First-principles data

Compound	Symmetry	Case	Method	Remark	Result	measured
Zr3HfO8	Pmm2	-	MACE-MPA-0 (machine-learned potential)	-	enthalpy of formation -3.54 eV atom⁻¹	-
β-SiZr	-	-	RPA@r2SCAN	-	enthalpy of formation -0.92 eV atom⁻¹	SiZr (FeB type, Pnma): formation enthalpy -0.802 eV/atom (298 K)
tantalum molybdenum sulfide (TaMo2S4)	C2/m, #12	-	PET-OMat-S (machine-learned potential)	-	atomic volume 16.7 Å^3/atom	-
Ta-Mn-Fe compound Ta5Mn4Fe	P4/mmm, #123	at 16 GPa	r²SCAN	-	reflectance R at λ = 589 nm 56.43 %; refractive index n (λ = 589 nm) 5.121; Im(ñ) at 589 nm 3.091; refractive index n (λ = 193 nm) 1.499; Im(ñ) at 193 nm 3.321	-
Pt-Cu-Au compound Pt2Cu3Au3	P2/m, #10	P2/m site ordering, fraction of unlike pairs = 67%	SevenNet-0 (machine-learned potential)	-	atomic volume 15.3 Å^3/atom	-
PdCo2Si4	R-3m	-	r²SCAN	-	volumetric mass density 5.988 g cm⁻³; average nearest-neighbor distance 2.322 Å; unit-cell edge length a 3.600 Å; c 24.95 Å; average nearest-neighbor distance at the 8-coordinate Co site 2.326 Å	-
Mn-Fe-Ni compound MnFe2Ni8	C2/m, #12	uniaxial [100] strain of +2.4%	r²SCAN	-	magnetization M 1.34 Bohr magnetons per atom	-
silver selenide (Ag2Se3)	Immm, #71	-	HSE06	-	electronic DOS in a window of about ±0.2 eV centered on the Fermi energy 0.214 states/eV per atom	-
Ti-Ni compound TiNi3	Pmmn, #59	-	PBEsol	-	atomic volume 11.3 Å^3/atom	TiNi3 (P63/mmc): volume 11.67 Å³/atom (diffraction)
manganese chromium phosphide (MnCrP2)	P63/mmc, #194	-	PBEsol	-	magnetization M 0.29 Bohr magnetons per atom	-
Li2EuGeS4	I-42m	-	M05-2X	-	largest local spin magnetic moment μ_spin 6.870 μ_B	-
AuGdOSe	P4/nmm, #129	-	LDA	-	magnetization M 1.75 Bohr magnetons per atom	-
C10H8ClNO2S	P-1, #2	-	r²SCAN	doubtful	hole effective mass mh* harmonically averaged over directions 5.944 m0	-
magnesium scandium oxide (Mg3Sc2O6)	R3m, #160	-	MACE-MPA-0 (machine-learned potential)	without LO-TO splitting	highest phonon wavenumber at q = 0 (without LO–TO splitting) 622 1/cm	-
lithium lanthanum ruthenium oxide (LiLa2RuO6)	C2/m, #12	-2.4% biaxial strain parallel to (001)	HSE06	-	unit-cell edge length a 9.401 Å; b-axis length 5.350 Å; c 5.633 Å; volumetric mass density 6.848 g cm⁻³; average nearest-neighbor distance 2.026 Å; shortest La nearest-neighbour distance 2.377 Å	-
MoS2Se2V	R3m, #160	-1.6% biaxial strain parallel to (0001)	HSE06+D3(BJ)	-	largest local spin magnetic moment μ_spin 1.156 μ_B	-
Li2HgGeS2Se2	Fmm2	-	LDA	-	enthalpy of formation -0.74 eV atom⁻¹	-
gamma-Ge3N4	Fd-3m, #227	-0.8% biaxial strain parallel to (110)	r²SCAN	doubtful	hole effective mass mh* harmonically averaged over directions 0.900 m0	-
cesium palladium nickel hydride (Cs2PdNiH6)	P-3m1, #164	-	PBEsol	-	elastic stiffness coefficient c44 4.83 GPa; Poisson's ratio νH in the Hill approximation 0.299; polycrystalline longitudinal sound velocity 3.075 km s⁻¹; speed of sound (shear waves, polycrystal) 1.646 km s⁻¹; ΘD (elastic) 216.0 K	-
niobium silicide (Nb5Si3)	I4/mcm, #140	-2.4% biaxial strain parallel to (110)	r²SCAN	-	calculated energy gap 0.00 eV	unstrained Nb5Si3 (I4/mcm): band gap 0 eV (metallic, no gap)
AsO16P2SbSc4	Immm, #71	uniaxial [010] strain of +2.4%	MS1	-	median of the energy distribution of optical transitions 9.112 eV	-
strontium iron iridium germanide (Sr2FeIr4Ge3)	P-4m2, #115	uniaxial [110] strain of +1.5%	PBEsol	-	unit-cell edge length a 4.225 Å; c 10.25 Å; volumetric mass density 11.06 g cm⁻³; average nearest-neighbor distance 2.630 Å; shortest Fe nearest-neighbour distance 2.481 Å; d_max from Fe to its first coordination shell 2.481 Å	-
barium strontium iridium oxide (BaSrIrO4)	Cmmm, #65	-	WC	doubtful: it includes the strain energy of another functional's geometry	ΔE vs. Cmcm order -6.170 meV/atom	-
Hf4TaN4	I4/m	-	HSE06	-	calculated energy gap 0.00 eV	-